First-principles data

* NiAlP [P63/mmc]: PBEsol+DMFT max. long-lived d moment (PM state) 0.030 Bohr magnetons, maximum instantaneous local moment of a d shell 0.963 Bohr magnetons, quasiparticle mass enhancement 1.102
* WNb3 [Fm-3m]: SOGGA (remark: without LO-TO splitting) highest phonon wavenumber at q = 0 (without LO–TO splitting) 242 cm^-1
* ZnNa2O2 [I4/mmm]: DFT (PBEsol) (remark: without LO-TO splitting) highest phonon wavenumber at q = 0 (without LO–TO splitting) 754 cm^-1
* As4Se3 [R-3m], at 1.5 GPa: vdW-DF3-opt1 computed energy band gap 0.0 eV
* Cu8SeO3 [F-43m]: r2SCAN+D4 (remark: doubtful) ⟨ε_∞⟩ 8.152, polarization-averaged long-wavelength refractive index 2.855
* MgCd3STe3 [P3m1]: PET-MAD-S 1.6+D3(BJ) (machine-learned potential) lowest zone-center optical phonon frequency (negative if imaginary) 18.29 cm^-1, isotropic average of the lattice thermal conductivity tensor at 300 K 2.951 W m⁻¹ K⁻¹, κ_L perpendicular to c at 300 K 3.251 W m⁻¹ K⁻¹, κ_L along the c axis at 300 K 2.352 W m⁻¹ K⁻¹, Tr(κ_L)/3 at 300 K with zero isotopic mass variance 2.998 W m⁻¹ K⁻¹
* ordered RuGe0.25Si0.75 [R3]: BEEF-vdW bulk modulus B_0 195 GPa
* MoNbTaSi6 [P2]: DFT (PBEsol) formation energy from the elements -0.6 eV per atom
* B2 PdLi, +1% biaxial strain in the (111) plane: r2SCAN meta-GGA volume 13 Å3/atom [measured: unstrained PdLi (Pm-3m): volume = 13.19 Å³/atom (diffraction)]
* Ga3AlIn2N6 [P1]: MACE-MPA-0 (machine-learned potential) volume 13 Å3/atom
* NbTlOBr4 [C2], at 1 GPa: rVV10 (remark: without LO-TO splitting) highest phonon wavenumber at q = 0 (without LO–TO splitting) 630 cm^-1
* Mg4Te3Se [Amm2]: RS-DDH computed minimum direct band gap 3.232 eV
* TiMoPtAl [Pmmm]: DFT (PBEsol) computed energy band gap 0.0 eV
* Zn2GeTe4 [I-42m], -1.5% uniaxial strain along [100]: HSE06 hybrid DFT computed minimum direct band gap 1.765 eV, ΔE vs. the undeformed cell 0.709 meV per atom, uniaxial stress (+ tensile, − compressive) -0.482 GPa
* NiRhIrTa [Pmmm]: r2SCAN meta-GGA λ_ep 0.309, electron mean free path λ (300 K) 6.949 nm
* cubic perovskite CdCsCl3, +4.5% biaxial strain in the (001) plane: r2SCAN meta-GGA (remark: without LO-TO splitting) highest phonon wavenumber at q = 0 (without LO–TO splitting) 270 cm^-1
* In2AlSb3 [I-4m2]: DFT (PBEsol) polycrystalline shear modulus in the Voigt-Reuss-Hill approximation 23.06 GPa, polycrystalline Young's modulus (Hill) 59.26 GPa, C11 81.55 GPa, C12 21.42 GPa, C13 35.43 GPa
* ZnCu2I4 [P-42m]: GFN1-xTB (tight binding) (remark: without LO-TO splitting) highest phonon wavenumber at q = 0 (without LO–TO splitting) 186 cm^-1
* MgH4O2Br2 [C2/m]: DFT (PBEsol) unit cell dimension a 9.305 Å, lattice constant b 8.504 Å, unit-cell edge length c 3.884 Å, mass density 2.612 g/cm^3, average nearest-neighbor distance 1.388 Å, lattice parameter β (conventional cell) 114.4 deg
* Al4In2AgLi5Se12 [I-4]: r2SCAN+D3(BJ) computed energy band gap 2.4 eV
* Ga2Au2Ba [I4/mmm]: rSCAN electronic density of states near the Fermi level (within about 0.2 eV) 0.532 states/eV per atom
* InRu2Y3 [P4/mmm]: DFT-LDA electronic density of states near the Fermi level (within about 0.2 eV) 0.516 states/eV per atom
* SmIr2Si2 [I4/mmm]: PBEsol+SOC electronic density of states near the Fermi level (within about 0.2 eV) 1.798 states/eV per atom, maximum local spin moment 5.284 Bohr magnetons, highest atom-resolved orbital moment m_L in absolute value 1.759 Bohr magnetons
* ScYLa2O6 [R3]: r2SCAN meta-GGA ε(0) 21
* Al3Au5CuZr3 [Imm2]: EAM (force field) lowest zone-center optical phonon frequency (negative if imaginary) 27.90 cm^-1
* MnO2 [Pnnm], at 4.5 GPa: AM05 maximum local spin moment 2.706 Bohr magnetons [measured: MnO2 (P42/mnm) at ambient pressure: ordered moment = 2.34 μB (for Mn)]
* Ca3ZnO4 [Cmmm], -2.4% uniaxial strain along [001]: HSE06+BSE refractive index at λ = 589 nm from the Bethe–Salpeter equation 2.095
* Ga3AlTi2Lu [Fmm2]: PET-OMAD-S (machine-learned potential) formation energy from the elements -0.5 eV per atom
* In4CdP4Se [R3m]: WC (remark: doubtful: it includes the strain energy of another functional's geometry) formation energy from the elements -0.3 eV per atom
* InCuNi [Amm2]: AM05 volume 16 Å3/atom
* SrAl2Te4 [I422], -1.5% biaxial strain in the (001) plane: WC computed minimum direct band gap 1.503 eV
* Pb2GeSSe2 [I4mm]: TASK conduction-band effective mass 0.31 m_0